1. Ba₃MoO₆ [R3̄], S-on-O substitution (site 1 of 2), 1 out of 24: GGA-PBEsol substitution energy 2.52 eV
2. Ba8AuIn2 [C2/m], (001) surface, 7.6 Å film: HSE (remark: doubtful: it includes the strain energy of another functional's geometry) surface energy 0.46 J/m²
3. VMoMn₄ [F4̄3m], neutral vanadium vacancy defect, 24-atom supercell, elemental reference states: GGA-PBEsol defect formation energy 3.60 eV
4. Mn₂Ag₂AsS₆ [C2/m]: GGA-PBEsol (remark: not the ground state) volume 19.1 Å³ per atom
5. PdAu₃In₂ [C2/m], Cd-on-Au substitution (next to 8 Au, 3 In and 1 Pd), 1 out of 18: r2SCAN+SOC density of states within about 0.4 eV of the Fermi level 0.304 states/eV per atom
6. Ti₄C₃S [P6₃/mmc]: vdW-DF3-opt2 density of states within about 0.4 eV of the Fermi level 0.279 states/eV per atom
7. FeNb2S6, neutral S vacancy (site 2 of 3) in a sheet, 27-atom cell, from the pure elements: HSE (remark: doubtful: it includes the strain energy of another functional's geometry) defect formation energy 1.99 eV
8. Sr4Bi2S [I4/mmm]: r2SCAN+SOC volume 38.0 Å³ per atom
9. 2H-YCuO₂, Bi-on-Cu substitution, 1 out of 8: GGA-PBEsol substitution energy 1.58 eV
10. (112̄0)-oriented Be₂Hf surface [P6/mmm], 3.8-Å-thick slab: MS0 work function 4.12 eV
11. powellite (CaMoO₄): HISS computed widest gap near the Fermi level 5.598 eV, computed gap between filled and empty levels 5.598 eV [experimental value: band gap 4.5 eV (tetragonal scheelite, single crystal, optical absorption)]
12. Sn₅Ge₇ [Cm]: r2SCAN+D3(BJ)-ATM energy of formation 0.06 eV per atom
13. (110)-oriented HfS surface [I4₁md], 13.1-Å-thick slab: GGA-PBEsol work function 2.98 eV
14. Au6ZnGa [C2/m], neutral Zn vacancy, 32-atom cell, from the pure elements: r²SCAN (remark: doubtful: it includes the strain energy of another functional's geometry) defect formation energy 0.10 eV
15. (101̄0)-oriented GaAl₂C surface [P6₃/mmc], 5.3-Å-thick slab: MACE-MPA-0 (machine-learned potential) surface energy 1.01 J/m²
16. Hf₄ZnN₃ [P6₃/mmc], Cd-on-Zn substitution, 1 out of 6: r2SCAN+rVV10 substitution energy 0.25 eV
17. NbMo₂Se₄Te₂, Cr-on-Mo substitution (next to 6 Se) in a sheet, 1 out of 6: HSE (remark: doubtful: it includes the strain energy of another functional's geometry) substitution energy 1.81 eV
18. MnAl [Pm3̄m], In-on-Mn substitution, 1 out of 16: HSE (remark: doubtful) net spin moment of the cell 53.94 μB
19. SrPt₂In₂ [P2₁/m]: r²SCAN lattice constant a 4.877 Å, lattice constant b 4.606 Å, lattice constant c 10.46 Å, density 10.02 g/cm³, mean distance to the nearest neighbour 2.765 Å, β of the conventional cell 93.97 °
20. (100)-oriented MgCu₂GeSe₄ surface [I4̄2m], 11.4-Å-thick slab: HSE computed smallest direct gap 1.551 eV
21. SrMg4Ag2 [P42/mnm], (001) surface, 9.1 Å film: GGA-PBEsol surface energy 0.83 J/m²
22. Hf₅Te₄ [I4/m], Re-on-Hf substitution (12-fold site), 1 out of 15: PET-OMat-S (machine-learned potential) substitution energy 0.73 eV
23. (100)-oriented Ag₈Sn₃ surface [C2/m], 9.1-Å-thick slab: PET-MAD-S 1.6 (machine-learned potential) surface energy 0.87 J/m²
24. (010)-oriented RbBeCl₃ surface [Cmc2₁], 13.7-Å-thick slab: DFT-LDA ionization potential 6.73 eV